First-principles data

We ran PET-OMat-S (machine-learned potential) on In5PAs2Sb2 (Cm, no. 8) (remark: without LO-TO splitting) and found that its highest phonon wavenumber at q = 0 (without LO–TO splitting) is 279 cm-1. We ran r²SCAN on paraelectric CDP (remark: without LO-TO splitting) and found that its highest phonon wavenumber at q = 0 (without LO–TO splitting) is 2956 cm-1. Experiment gives CsH2PO4 (P21) a highest zone-centre phonon of 2680 cm⁻¹ (80 K, Raman). We ran PBE+U on rock-salt neodymium monoselenide (remark: without LO-TO splitting) and found that its highest phonon wavenumber at q = 0 (without LO–TO splitting) is 175 cm-1. We ran DFT-LDA on MoPtSe4 (P-6m2, no. 187) (remark: without LO-TO splitting) and found that its highest phonon wavenumber at q = 0 (without LO–TO splitting) is 329 cm-1. When Sn3Si5 (P-43m, no. 215) (lattice parameters set to Si5Ge3 values) is calculated with PET-OMAD-S (machine-learned potential) (remark: without LO-TO splitting), the highest phonon wavenumber at q = 0 (without LO–TO splitting) is 543 cm-1. When WTi3N4 (P-3m1, no. 164) is calculated with PET-OMAD-S (machine-learned potential) (remark: without LO-TO splitting), the highest phonon wavenumber at q = 0 (without LO–TO splitting) is 629 cm-1. We ran PET-OMat-S+D3(BJ) (machine-learned potential) on Cd2BeSeTe2 (P3m1, no. 156) (remark: without LO-TO splitting) and found that its highest phonon wavenumber at q = 0 (without LO–TO splitting) is 518 cm-1. We ran EAM (force field) on L12 Ag3Au (Pm-3m) (remark: without LO-TO splitting) and found that its highest phonon wavenumber at q = 0 (without LO–TO splitting) is 172 cm-1. We ran SevenNet-0 (machine-learned potential) on an isolated sheet of WSO6 (remark: without LO-TO splitting) and found that its highest phonon wavenumber at q = 0 (without LO–TO splitting) is 1396 cm-1. When Al3As2Sb (I-4m2, no. 119) (lattice parameters set to Ga3As2Sb values) is calculated with DFT-LDA (remark: without LO-TO splitting), the highest phonon wavenumber at q = 0 (without LO–TO splitting) is 378 cm-1. When BaScIr6Si4 (P6/mmm, no. 191) is calculated with PET-OMAD-S (machine-learned potential) (remark: without LO-TO splitting), the highest phonon wavenumber at q = 0 (without LO–TO splitting) is 512 cm-1. When zirconium mononitride (P63/mmc, no. 194) ((10-10) biaxial strain, ε = +1.5%) is calculated with GGA-PBE (remark: without LO-TO splitting), the highest phonon wavenumber at q = 0 (without LO–TO splitting) is 587 cm-1. When Sn3SiO8 (R-3) is calculated with GGA-PBEsol (remark: without LO-TO splitting), the highest phonon wavenumber at q = 0 (without LO–TO splitting) is 708 cm-1. When an isolated sheet of tungsten disulphide is calculated with GGA-PBE (remark: without LO-TO splitting), the highest phonon wavenumber at q = 0 (without LO–TO splitting) is 428 cm-1. We ran MACE-MPA-0+D3(BJ) (machine-learned potential) on WMoS2Te2 (P-6m2) (remark: without LO-TO splitting) and found that its highest phonon wavenumber at q = 0 (without LO–TO splitting) is 404 cm-1. We ran GGA-PBEsol on Ce3ZrO8 (C2/m, no. 12) (remark: without LO-TO splitting) and found that its highest phonon wavenumber at q = 0 (without LO–TO splitting) is 576 cm-1. When titanium(IV) sulfide (P-3m1, no. 164) is calculated with DFT-LDA (remark: without LO-TO splitting), the highest phonon wavenumber at q = 0 (without LO–TO splitting) is 393 cm-1. When Sr3In (Fm-3m, no. 225) is calculated with PET-OMAD-S (machine-learned potential) (remark: without LO-TO splitting), the highest phonon wavenumber at q = 0 (without LO–TO splitting) is 117 cm-1. We ran MACE-MPA-0 (machine-learned potential) on LaYSc2O6 (I-42m, no. 121) (remark: without LO-TO splitting) and found that its highest phonon wavenumber at q = 0 (without LO–TO splitting) is 746 cm-1. When InGa2AlSb4 (Pmm2, no. 25) (under 4 GPa) is calculated with PET-OMat-S (machine-learned potential) (remark: without LO-TO splitting), the highest phonon wavenumber at q = 0 (without LO–TO splitting) is 338 cm-1. We ran GFN1-xTB (tight binding) on InGaAlAs3 (P3m1, no. 156) (remark: without LO-TO splitting) and found that its highest phonon wavenumber at q = 0 (without LO–TO splitting) is 326 cm-1. We ran PBE+D3(BJ) on 2H-WSe2 (P63/mmc) (-0.5% biaxial strain in the (0001) plane) (remark: without LO-TO splitting) and found that its highest phonon wavenumber at q = 0 (without LO–TO splitting) is 307 cm-1. In experiments on unstrained WSe2 (P63/mmc), the highest zone-centre phonon is 310 cm⁻¹ (resonant Raman scattering). When a sheet of HfSe3 (on the lattice of HfTe3) is calculated with GGA-PBEsol (remark: without LO-TO splitting), the highest phonon wavenumber at q = 0 (without LO–TO splitting) is 290 cm-1. When delafossite AgAlO2 (R-3m) (-3.6% uniaxial strain along [0001]) is calculated with GGA-PBE (remark: without LO-TO splitting), the highest phonon wavenumber at q = 0 (without LO–TO splitting) is 727 cm-1. In the lab, unstrained AgAlO2 (3-layer polytype, R-3m) shows a highest zone-centre phonon of 711 cm⁻¹ (powder, Raman). We ran PBE+D3 on t-tellurium (remark: without LO-TO splitting) and found that its highest phonon wavenumber at q = 0 (without LO–TO splitting) is 127 cm-1. In the lab, it shows a highest zone-centre phonon of 141 cm⁻¹ (Raman at room temperature). We ran MACE-MPA-0 (machine-learned potential) on CuGaS2 (P3m1) (remark: without LO-TO splitting) and found that its highest phonon wavenumber at q = 0 (without LO–TO splitting) is 353 cm-1. When CuGaS2 (chalcopyrite, I-42d) is measured, the highest zone-centre phonon is 372 cm⁻¹ (Raman spectroscopy). When CuNbO3 (R-3) is calculated with MACE-MPA-0+D3(BJ) (machine-learned potential) (remark: without LO-TO splitting), the highest phonon wavenumber at q = 0 (without LO–TO splitting) is 675 cm-1. When YAlN2 (P4/mmm, no. 123) is calculated with SevenNet-0 (machine-learned potential) (remark: without LO-TO splitting), the highest phonon wavenumber at q = 0 (without LO–TO splitting) is 590 cm-1. We ran GGA-PBEsol on ThRh2Si2 (I4/mmm, no. 139) ((100) biaxial strain, ε = +1.2%) (remark: without LO-TO splitting) and found that its highest phonon wavenumber at q = 0 (without LO–TO splitting) is 396 cm-1. We ran GGA-PBEsol on Si3C (R3m, no. 160) (-2% strain applied along the [0001] axis) (remark: doubtful: the k-mesh, or the interpolation on it, may be too coarse; without LO-TO splitting) and found that its highest phonon wavenumber at q = 0 (without LO–TO splitting) is 726 cm-1. When RbCaInP2 (P-4m2, no. 115) is calculated with MACE-MPA-0 (machine-learned potential) (remark: without LO-TO splitting), the highest phonon wavenumber at q = 0 (without LO–TO splitting) is 271 cm-1. We ran PET-OMAD-S (machine-learned potential) on Si5C4Ge (Cm, no. 8) (remark: without LO-TO splitting) and found that its highest phonon wavenumber at q = 0 (without LO–TO splitting) is 806 cm-1.